{"formula": "Fe2PbO4", "sg": "Ama2", "xc": "MS2", "remark": "not the ground state", "net magnetization [μB per atom]": 1.43}
{"formula": "Cu3Fe", "sg": "P4/mmm", "case": "-1.2% biaxial strain in the (001) plane", "xc": "GGA-PBEsol", "net magnetization [μB per atom]": 0.00}
{"formula": "MnAgRb2F6", "sg": "Fm-3m", "xc": "GGA-PBEsol", "net magnetization [μB per atom]": 0.40}
{"formula": "CoPdNi2", "sg": "Pmm2", "case": "+1.2% biaxial strain in the (010) plane", "xc": "GGA-PBE", "net magnetization [μB per atom]": 0.89}
{"formula": "IrCo", "sg": "R-3m", "case": "-0.8% biaxial strain in the (0001) plane", "xc": "WC", "net magnetization [μB per atom]": 0.00}
{"formula": "Mn2Sr2BaO6", "sg": "I4/mmm", "xc": "PBE+U", "net magnetization [μB per atom]": 0.73}
{"formula": "praseodymium cuprate", "sg": "I4/mmm", "case": "+3.6% shear strain between [100] and [001]", "xc": "GGA-PBEsol", "net magnetization [μB per atom]": 0.50}
{"formula": "manganese selenide", "sg": "R-3m", "case": "+2% biaxial strain in the (11-20) plane", "xc": "GGA-PBEsol", "net magnetization [μB per atom]": 0.00}
{"formula": "CrPSe4", "case": "sheet", "xc": "GGA-PBEsol", "net magnetization [μB per atom]": 0.50}
{"formula": "Fe4Co3", "sg": "R3", "case": "at 10 GPa", "xc": "r²SCAN", "net magnetization [μB per atom]": 2.20}
{"formula": "NiFe2Ru", "sg": "P4/mmm", "xc": "RPBE", "net magnetization [μB per atom]": 1.32}
{"formula": "FeMnBr4", "case": "sheet, +1% uniaxial strain in its plane, at right angles to a shortest lattice vector", "xc": "LDA", "net magnetization [μB per atom]": 1.50}
{"formula": "Co2Rh", "sg": "P-3m1", "case": "+2% biaxial strain in the (0001) plane", "xc": "WC", "net magnetization [μB per atom]": 1.14}
{"formula": "PtMnGe", "sg": "P63/mmc", "case": "spins ferromagnetic", "lab value": "PtMnGe (P-62c): saturation moment per atom = 1.1 μB (powder, 1.8 K, SQUID magnetometry)", "xc": "GGA-PBEsol", "net magnetization [μB per atom]": 1.21}
{"formula": "VNbTi2O8", "sg": "Pmmm", "xc": "GGA-PBEsol", "net magnetization [μB per atom]": 0.13}
{"formula": "ReWSe4", "sg": "P-6m2", "xc": "r2SCAN+rVV10", "net magnetization [μB per atom]": 0.17}
{"formula": "antiperovskite GaFe3N", "case": "spins alternating (111) planes", "xc": "GGA-PBE", "net magnetization [μB per atom]": 0.00}
{"formula": "VNiLa2O6", "sg": "P4/mmm", "xc": "GGA-PBE", "remark": "doubtful", "net magnetization [μB per atom]": 0.22}
{"formula": "FeZrSi", "sg": "Pnma", "xc": "GGA-PBE", "net magnetization [μB per atom]": 0.00}
{"formula": "Cu3HfO4", "sg": "P2/m", "case": "at 1.5 GPa", "xc": "WC", "net magnetization [μB per atom]": 0.12}
{"formula": "Rb4CuPBr3", "sg": "P-6m2", "case": "at 0.5 GPa", "xc": "GGA-PBEsol", "net magnetization [μB per atom]": 0.02}
{"formula": "Fe7CoB4", "sg": "Cmm2", "xc": "GGA-PBEsol", "net magnetization [μB per atom]": 1.02}
{"formula": "Mn2OTe", "sg": "P-6m2", "xc": "GGA-PBE", "net magnetization [μB per atom]": 0.00}
{"formula": "Ni6FeCo", "sg": "Fm-3m", "xc": "GGA-PBEsol", "net magnetization [μB per atom]": 1.01}
{"formula": "CoCuNb2", "sg": "P4/mmm", "case": "-3% uniaxial strain along [110], other dimensions held", "xc": "GGA-PBE", "net magnetization [μB per atom]": 0.00}
{"formula": "CoMoS2Se2", "case": "sheet, +1.5% uniaxial strain in its plane, at right angles to a shortest lattice vector", "xc": "GGA-PBE", "net magnetization [μB per atom]": 0.16}
{"formula": "CoFe2", "sg": "Fmmm", "xc": "GGA-PBE", "net magnetization [μB per atom]": 2.31}
{"formula": "Ag2Mn2F7", "sg": "Imma", "xc": "PBE+U", "net magnetization [μB per atom]": 0.82}
{"formula": "CuRh2", "sg": "I4/mcm", "xc": "GGA-PBE", "net magnetization [μB per atom]": 0.55}
{"formula": "CdCu5O6", "sg": "Cm", "xc": "GGA-PBEsol", "net magnetization [μB per atom]": 0.07}
{"formula": "Ni3Pt3FeMn", "sg": "P4mm", "xc": "rSCAN", "net magnetization [μB per atom]": 1.30}
{"formula": "AlFe2Nb", "sg": "Fm-3m", "case": "on the lattice of VFe2Al", "xc": "WC", "net magnetization [μB per atom]": 0.00}